We ran hybrid DFT (HSE06) on Li2CaBr4 in C2/m and found that its volume per atom is 29.5 Å³/atom.
We ran DFT (r2SCAN) on Hf3O in P6322 and found that its volume per atom is 17.0 Å³/atom.
We ran DFT (r2SCAN) on CdHgGeSe4 in I-4 and found that its volume per atom is 27.1 Å³/atom.
We ran SevenNet-l3i5 (machine-learned potential) on TiAgIn in C2/m and found that its volume per atom is 19.1 Å³/atom.
We ran PET-OMAD-S (machine-learned potential) on ordered NbCu2Al0.25Ga0.75 in I4/mmm and found that its volume per atom is 13.7 Å³/atom.
We ran HISS on Co5PdHfGe4 in Amm2 and found that its volume per atom is 12.8 Å³/atom.
We ran HISS on TaW3Mo4Ru4Pt4 in Immm and found that its volume per atom is 14.7 Å³/atom.
We ran DFT (r2SCAN) on Cs2AgPbBr3Cl3 in Fmm2 and found that its volume per atom is 33.3 Å³/atom.
We ran r²SCAN+rVV10 on LaYAu4 in P4/mmm and found that its volume per atom is 21.9 Å³/atom.
We ran r²SCAN+D4 on AgZn4 in C2/m and found that its volume per atom is 14.5 Å³/atom.
When AuCu4Mg3Zn in Fmm2 is calculated with DFT-PBEsol, the volume per atom is 14.5 Å³/atom.
When Ta2Mo in I4/mmm is calculated with EAM (force field), the volume per atom is 17.1 Å³/atom.
When AsSCl in P3m1 is calculated with DFT (LDA), the volume per atom is 21.1 Å³/atom.
When Y2CuO4 in Cmce is calculated with DFT-PBEsol, the volume per atom is 12.3 Å³/atom.
We ran PET-OMat-S (machine-learned potential) on RhCo2Ni2Al5 in P4/mmm and found that its volume per atom is 12.2 Å³/atom.
When HfV2WN2 in P4mm is calculated with MACE-MPA-0 (machine-learned potential), the volume per atom is 11.8 Å³/atom.
We ran BEEF-vdW on Sc2Rh4ZnCd in P4/mmm and found that its volume per atom is 16.2 Å³/atom.
We ran PET-OMAD-S+D3(BJ) (machine-learned potential) on ordered Ba0.5Sr0.5Al2S2Se2 in C222 and found that its volume per atom is 24.4 Å³/atom.
We ran DFT (r2SCAN) on ilmenite CdTiO3 in R-3 and found that its volume per atom is 11.9 Å³/atom. Experiment gives CdTiO3 (R-3) a volume of 11.85 Å³/atom (diffraction).
We ran MACE-MPA-0 (machine-learned potential) on ordered Y4Te0.5Se0.5S4 in P-1 and found that its volume per atom is 25.3 Å³/atom.
We ran DFT (r2SCAN) on SrMg5Te5Se in Cm and found that its volume per atom is 27.1 Å³/atom.
When LaScCu4 in P6/mmm is calculated with DFT-PBEsol, the volume per atom is 17.4 Å³/atom.
We ran DFT-PBEsol on zinc-blende CdSe and found that its volume per atom is 28.0 Å³/atom. When CdSe (P63mc) is measured, the volume is 28.05 Å³/atom (diffraction).
We ran MACE-MPA-0 (machine-learned potential) on ScTiSnN in P63mc and found that its volume per atom is 15.7 Å³/atom.
We ran PET-OMAD-S (machine-learned potential) on Ta3C2 in R-3c and found that its volume per atom is 12.6 Å³/atom.
We ran DFT (r2SCAN) on hexagonal perovskite Ba5Ta4O15 and found that its volume per atom is 14.4 Å³/atom. Experimentally, it has a volume of 14.23 Å³/atom (diffraction).
We ran DFT (r2SCAN) on HfZrSn in P4/nmm and found that its volume per atom is 22.7 Å³/atom.
We ran DFT (r2SCAN) on Hf2S in P63/mmc and found that its volume per atom is 19.4 Å³/atom.
When Sc3Pt2 in P-3m1 is calculated with DFT-PBEsol, the volume per atom is 19.9 Å³/atom.
When ordered Cd0.4Zn0.6S0.8Se0.2 in Imm2 is calculated with PET-OMat-S (machine-learned potential), the volume per atom is 23.1 Å³/atom.
We ran DFT-PBEsol on ordered In0.5GaAl0.5NP in P1 (remark: doubtful: it relaxed to a cell whose proportions differ from the given one's by over 8%) and found that its volume per atom is 16.2 Å³/atom.
We ran DFT-PBEsol on ordered Sn0.5Ge2.5C in Pmm2 and found that its volume per atom is 16.8 Å³/atom.